Computed values

1. LiFe<sub>6</sub>Ge<sub>4</sub> (0001) surface (space group R-3m), film 12.7 angstroms in thickness: DFT (PBEsol) (remark: not the ground state) electronic density of states at the Fermi level N(E<sub>F</sub>) 0.740 states/eV per atom, DOS spin polarization near E<sub>F</sub> -70.01 %, maximum site-projected spin moment 1.931 Bohr magnetons
2. CoPd (11-20) surface (space group R-3m), film 8.0 angstroms in thickness: EAM (force field) specific surface energy 1.9 J/m2
3. MgIn<sub>2</sub> (010) surface (space group C2/m), film 10.8 angstroms in thickness: DFT (LDA) electronic DOS in a window of about ±0.2 eV centered on the Fermi energy 0.423 states/eV per atom
4. HfZrO<sub>4</sub> (010) surface (space group Pmmn), film 5.4 angstroms in thickness: HSE06@PBE VBM depth below vacuum 5.8 eV
5. PtPdSi<sub>2</sub> (space group P2<sub>1</sub>/m), In-for-Si substitution (site 1 of 2), 1 in every 16, with -3% equibiaxial strain parallel to (010) in the ordered crystal's frame: DFT (PBEsol) length of lattice vector a 5.376 Å, cell parameter along the b axis 3.731 Å, c-axis lattice parameter 5.799 Å, mean dopant-site bond length (CN = 8) 2.705 Å, relative change in mean atomic volume 1.237 %
6. YAlO3 (space group R-3c): DFT (r2SCAN) average volume per atom 10 Å³ per atom [measured: YAlO3 (P63/mmc): volume 12.34 Å³/atom (diffraction)]
7. Al<sub>4</sub>Se<sub>3</sub>S (space group P3m1), Zn-for-Al substitution (site 4 of 4), 1/16 substitution: r2SCAN+D3(BJ) energy of substitution 1.2 eV
8. TaWMo<sub>2</sub>Ge<sub>4</sub>Si<sub>4</sub> (space group Imm2): DFT (PBE) average volume per atom 15 Å³ per atom
9. In2S3 (space group R-3c): DFT (LDA) length of lattice vector a 6.510 Å, c-axis lattice parameter 17.42 Å, density 5.078 g/cc, mean NN distance 2.531 Å, minimum nearest-neighbour distance 2.531 Å [measured: a = 6.561, c = 17.57 Å (diffraction); In2S3 (β, I41/amd): density 4.613 g/cm³ (single crystal)]
10. InBiGaAlSb<sub>4</sub> (100) surface (space group I-4), film 12.8 angstroms in thickness: DFT (r2SCAN) EA 4.3 eV
11. HfSiO4 (space group Cmmm), (010) surface, 6.5 Å film: DFT (PBEsol) EA 5.2 eV
12. LiZn<sub>3</sub> (space group P6<sub>3</sub>/mmc), neutral Zn antisite on the Li site, 24-site supercell: DFT (r2SCAN) (remark: doubtful) electronic DOS in a window of about ±0.4 eV centered on the Fermi energy 0.197 states/eV per atom